Calculated properties

According to r2SCAN, GeSi5 in I-4m2 (at 1 GPa) (remark: doubtful: two programs disagree under PBEsol) has a c-axis component of the lattice thermal conductivity tensor at 300 K of 58.68 W/mK.
When unstrained RuAl2 (Fddd) is measured, the band gap is 0.3 eV (polycrystal, 95% dense, Arrhenius fit of resistivity above 500 K). According to N12-SX, C54 RuAl2 (-2% biaxial strain in the (001) plane) has a theoretical band gap of 0.62 eV.
According to PBEsol+D3, Cd3Hg2Se5 in R3m has an E_f of -0.39 eV per atom.
At the MACE-MPA-0+D3(BJ) (machine-learned potential) level, CsScS2 in P6_3/mmc (-3% uniaxial strain along [1-100]) shows a volume per atom of 24.8 A^3/atom.
At the PET-OMAD-S (machine-learned potential) level, Cs2MgGeTe4 in I-42m shows a volume per atom of 36.6 A^3/atom.
According to HSE06, Ba2Pt2RhAuB4 in C222 has an elastic Debye temperature θ_D of 286.6 K.
At the r2SCAN+SOC level, Sn5PbS2Se2Te2 in Amm2 shows a volume per atom of 29.0 A^3/atom.
At the RPA@r2SCAN level, BaSr2S3 in P-3m1 shows an E_f of -2.53 eV per atom.
According to PET-OMAD-S+D3(BJ) (machine-learned potential), KLi2P in Pmmn has an incompressibility of 26 GPa.
At the r2SCAN level, V5RuGe2 in P-4m2 shows a volume per atom of 13.2 A^3/atom.
At the LDA (VWN) level, Sr2Au2ZnSi5 in Amm2 (+1% uniaxial strain along [100]) shows an electronic DOS in a window of about ±0.2 eV centered on the Fermi energy of 0.370 states/eV per atom.
At the HSE12s level, NbIrIn in P-62m shows an electronic DOS in a window of about ±0.2 eV centered on the Fermi energy of 0.324 states/eV per atom.
According to HSE06+BSE, MgLuAlO4 in Imma has a refractive index at 589 nm including excitonic effects of 1.904.
At the MS2 level, Mg2PbO4 in Fd-3m shows a theoretical direct band gap of 0.952 eV.
According to PBEsol, YCuSTe in R-3m (remark: doubtful) has a ⟨ε_∞⟩ of 11.18 and a direction-averaged n(0) of 3.344.
At the vdW-DF-cx level, HfPdAgIn in F-43m shows an E_f of -0.41 eV per atom.
According to PET-MAD-S 1.6 (machine-learned potential), Ga2Al4N3As3 in Cm (-0.8% uniaxial strain along [100]) (remark: without LO-TO splitting) has a highest-frequency Γ mode without LO–TO splitting of 703 1/cm.
Experimentally, ZnS (F-43m) has a highest zone-centre phonon of 276.9 cm⁻¹ (inelastic neutron scattering at room temperature). According to PBEsol, zinc sulphide in P3m1 (remark: without LO-TO splitting) has a highest-frequency Γ mode without LO–TO splitting of 339 1/cm.
According to PET-OMat-S (machine-learned potential), TiTa4Mo in C2/m (+1.5% uniaxial strain along [100]) has a lowest ω_opt(Γ) (< 0 if imaginary) of 95.38 1/cm.
At the r2SCAN level, Ca3SnTe4 in I-42m shows an E_f of -1.22 eV per atom.
According to r2SCAN, CoSnPb in Ima2 has an E_f of 0.28 eV per atom.
According to AM05, Sc2AlIn in Fm-3m has a volume per atom of 20.3 A^3/atom.
At the r2SCAN level, Ti3WN2 in Imm2 shows a volume per atom of 12.4 A^3/atom.
According to mBEEF, Si3CSn2 in Imm2 (+1.5% biaxial strain in the (100) plane) has an electronic DOS in a window of about ±0.2 eV centered on the Fermi energy of 0.142 states/eV per atom.